DFT results

According to DFT-r2SCAN, K5ThF9 (Cmc21) has a mean phonon frequency (K) of 134 cm-1, a mean phonon frequency (Th) of 128 cm-1 and a mean phonon frequency (F) of 227 cm-1.
According to r2SCAN+U, V5CoO12 (P1, #1) has a mean phonon frequency (Co) of 185 cm-1, a mean phonon frequency (V) of 363 cm-1 and a mean phonon frequency (O) of 414 cm-1.
At the r2SCAN+U level, langasite TaFe3Ba3Si2O14 shows a mean phonon frequency (Ba) of 101 cm-1, a mean phonon frequency (Fe) of 270 cm-1, a mean phonon frequency (Ta) of 161 cm-1, a mean phonon frequency (Si) of 577 cm-1 and a mean phonon frequency (O) of 442 cm-1.
At the DFT-r2SCAN level, Au3Zr (Pmmn, #59) shows a mean phonon frequency (Zr) of 150 cm-1 and a mean phonon frequency (Au) of 89 cm-1.
At the DFT-r2SCAN level, TiFeAl2 (F-43m) shows a mean phonon frequency of 256 cm-1, a Debye temperature of the mean phonon frequency of 491 K, a widest phonon gap of 9 cm-1, a zero point energy of 47.6 meV/atom and an isochoric specific heat at 298 K of 0.551 J/(g K).
At the DFT-r2SCAN level, AuNa3S2 (R-3c, #167) shows a mean phonon frequency (Na) of 156 cm-1, a mean phonon frequency (Au) of 82 cm-1 and a mean phonon frequency (S) of 214 cm-1.
At the DFT-r2SCAN level, RuSmSi (P4/nmm, #129) shows a mean phonon frequency (Sm) of 96 cm-1, a mean phonon frequency (Ru) of 179 cm-1 and a mean phonon frequency (Si) of 303 cm-1.
At the r2SCAN+rVV10 level, C4H12N2S2Zn (C2/c, #15) shows a mean phonon frequency (N) of 654 cm-1, a mean phonon frequency (H) of 1707 cm-1, a mean phonon frequency (Zn) of 161 cm-1, a mean phonon frequency (C) of 776 cm-1 and a mean phonon frequency (S) of 241 cm-1.
At the DFT-r2SCAN level, double perovskite IrCaSr2O6 shows a mean phonon frequency (Sr) of 124 cm-1, a mean phonon frequency (Ca) of 260 cm-1, a mean phonon frequency (Ir) of 202 cm-1 and a mean phonon frequency (O) of 403 cm-1.
At the DFT-r2SCAN level, Mn2Ba3S7 (I4/mmm, #139) shows a mean phonon frequency (Ba) of 79 cm-1, a mean phonon frequency (Mn) of 164 cm-1 and a mean phonon frequency (S) of 173 cm-1.
According to r2SCAN+U, double perovskite FeSr2SbO6 (P21/c, #14) has a mean phonon frequency (Sr) of 132 cm-1, a mean phonon frequency (Fe) of 249 cm-1, a mean phonon frequency (Sb) of 252 cm-1 and a mean phonon frequency (O) of 399 cm-1.
According to DFT-r2SCAN, Gd4Al4O11 (Pm) has a mean phonon frequency (Gd) of 129 cm-1, a mean phonon frequency (Al) of 417 cm-1 and a mean phonon frequency (O) of 451 cm-1.
According to r2SCAN+rVV10, BaSb2O4 (C2/m, #12) has a mean phonon frequency (Ba) of 103 cm-1, a mean phonon frequency (Sb) of 158 cm-1 and a mean phonon frequency (O) of 387 cm-1.
According to DFT-r2SCAN, BeHoKF6 (P21/m, #11) has a mean phonon frequency (K) of 115 cm-1, a mean phonon frequency (Ho) of 149 cm-1, a mean phonon frequency (Be) of 727 cm-1 and a mean phonon frequency (F) of 301 cm-1.
At the DFT-r2SCAN level, beta′-molybdenum trioxide (P21/c, #14) shows a mean phonon frequency (Mo) of 281 cm-1 and a mean phonon frequency (O) of 448 cm-1.
According to r2SCAN+U, cubic quadruple perovskite Mn7CaO12 has a mean phonon frequency of 342 cm-1, a Debye temperature of the mean phonon frequency of 656 K, a widest phonon gap of 0 cm-1, a zero point energy of 63.6 meV/atom and an isochoric specific heat at 298 K of 0.634 J/(g K).
At the DFT-r2SCAN level, ZrHf2GeO8 (I-42m, #121) shows a mean phonon frequency (Hf) of 156 cm-1, a mean phonon frequency (Zr) of 229 cm-1, a mean phonon frequency (Ge) of 295 cm-1 and a mean phonon frequency (O) of 478 cm-1.
At the DFT-r2SCAN level, Ga2GeO4 (Ama2) shows a mean phonon frequency (Ga) of 248 cm-1, a mean phonon frequency (Ge) of 183 cm-1 and a mean phonon frequency (O) of 453 cm-1.
According to DFT-r2SCAN, trogtalite (cobalt diselenide) has a mean phonon frequency (Co) of 195 cm-1 and a mean phonon frequency (Se) of 168 cm-1.
At the r2SCAN+rVV10 level, thorium oxytelluride (ThOTe) (P4/nmm, #129) shows a mean phonon frequency (Th) of 108 cm-1, a mean phonon frequency (O) of 348 cm-1 and a mean phonon frequency (Te) of 114 cm-1.
According to DFT-r2SCAN, CoMgGe (P4/nmm, #129) has a mean phonon frequency (Mg) of 228 cm-1, a mean phonon frequency (Co) of 211 cm-1 and a mean phonon frequency (Ge) of 182 cm-1.
At the DFT-r2SCAN level, Y4C3 (I-43d, #220) shows a mean phonon frequency (Y) of 165 cm-1 and a mean phonon frequency (C) of 394 cm-1.
According to r2SCAN+U+rVV10, NiCsI3 (P63/mmc, #194) has a mean phonon frequency (Cs) of 45 cm-1, a mean phonon frequency (Ni) of 133 cm-1 and a mean phonon frequency (I) of 76 cm-1.
According to DFT-r2SCAN, Ta7BiO19 (P-6c2, #188) has a mean phonon frequency (Bi) of 79 cm-1, a mean phonon frequency (Ta) of 179 cm-1 and a mean phonon frequency (O) of 455 cm-1.
According to DFT-r2SCAN, Al3OsU2 (P63/mmc, #194) has a mean phonon frequency (U) of 87 cm-1, a mean phonon frequency (Os) of 109 cm-1 and a mean phonon frequency (Al) of 283 cm-1.
At the DFT-r2SCAN level, PbBa2O3 (P-1, #2) shows a mean phonon frequency (Ba) of 100 cm-1, a mean phonon frequency (Pb) of 101 cm-1 and a mean phonon frequency (O) of 297 cm-1.
According to DFT-r2SCAN, distrontium rhodate (Sr2RhO4) (I41/acd, #142) has a mean phonon frequency of 281 cm-1, a Debye temperature of the mean phonon frequency of 540 K, a widest phonon gap of 24 cm-1, a zero point energy of 52.3 meV/atom and an isochoric specific heat at 298 K of 0.427 J/(g K). As measured, it has a Debye temperature of 440 K (roughly, from the low-temperature heat capacity, on a single crystal).
According to DFT-r2SCAN, κ-Mo4Zr9O3 has a mean phonon frequency (Zr) of 169 cm-1, a mean phonon frequency (Mo) of 176 cm-1 and a mean phonon frequency (O) of 392 cm-1.
According to r2SCAN+rVV10, Al2MgTe4 (I-42m, #121) has a mean phonon frequency (Mg) of 234 cm-1, a mean phonon frequency (Al) of 275 cm-1 and a mean phonon frequency (Te) of 100 cm-1.
According to r2SCAN+rVV10, indium phosphide (InP) has a mean phonon frequency (In) of 122 cm-1 and a mean phonon frequency (P) of 293 cm-1.
At the r2SCAN+rVV10 level, VSb3Se8 (R-3m) shows a mean phonon frequency (V) of 215 cm-1, a mean phonon frequency (Sb) of 125 cm-1 and a mean phonon frequency (Se) of 134 cm-1.
According to r2SCAN+rVV10, AlTlS2 (C2/c, #15) has a mean phonon frequency (Tl) of 39 cm-1, a mean phonon frequency (Al) of 333 cm-1 and a mean phonon frequency (S) of 231 cm-1.